Simulation summary

According to DFT-PBEsol, rock-salt indium arsenide (space group Fm$\bar{3}$m) has a density of electronic states g(E) within roughly 0.4 eV on either side of the Fermi level of 0.554 states/eV per atom. According to DFT-PBEsol, substitutional Mg on the Bi site (MgBi) (site 1 of 2) in rhombohedral barium bismuthate (space group R$\bar{3}$) (site fraction 1/6) has a substitution energy of -2.5 eV. At the DFT-r2SCAN level, the (101) surface of In$_{5}$NiPd$_{4}$ (space group P4/mmm) (12.6 Å thick) shows a density of electronic states g(E) within roughly 0.2 eV on either side of the Fermi level of 0.392 states/eV per atom. At the PET-OMat-S (machine-learned potential) level, Co$_{2}$Fe$_{3}$Mn$_{6}$Ge (space group Cmmm) shows a Voigt–Reuss–Hill shear modulus of 84.26 GPa, an E$_{VRH}$ of 207.9 GPa, a highest zone-center phonon frequency of the computed cell of 303.2 cm^-1, a mixing energy relative to Mn$_{6}$Co$_{5}$Ge and Mn$_{6}$Fe$_{5}$Ge in the Cmmm structure of -1.934 meV per atom, a Poisson's ratio ν$_{H}$ in the Hill approximation of 0.234 and a v$_{L}$ (polycrystal) of 5.465 km/s. Experimentally, NpN (Fm-3m) has an ordered moment of 1.4 μB (polycrystal, for Np). At the DFT (LDA) level, neptunium nitride (NpN) (space group Fm$\bar{3}$m) shows a density of electronic states g(E) within roughly 0.2 eV on either side of the Fermi level of 2.013 states/eV per atom, an average electron speed at the Fermi level of 1.621 10⁵ m/s, a spin polarization P close to the Fermi level of 70.04 % and a largest local magnetic moment (spin contribution) of 2.214 μ_B. According to DFT-r2SCAN, Cr2TaNbF12 (space group I4/mmm) has a largest local magnetic moment (spin contribution) of 3.213 μ_B. According to DFT-r2SCAN, Sn$_{2}$Mg$_{6}$Sr (space group P4/mmm) (remark: doubtful) has a density of electronic states g(E) within roughly 0.4 eV on either side of the Fermi level of 0.326 states/eV per atom. At the DFT-r2SCAN level, substitutional Na on the Mg site (NaMg) in hexagonal magnesium diboride (site fraction 1/8) shows a unit-cell edge length a of 3.071 Å, a lattice parameter c of 3.566 Å, an avg. dopant–NN distance (12 neighbors) of 2.547 Å and a volume change per atom of 1.805 %.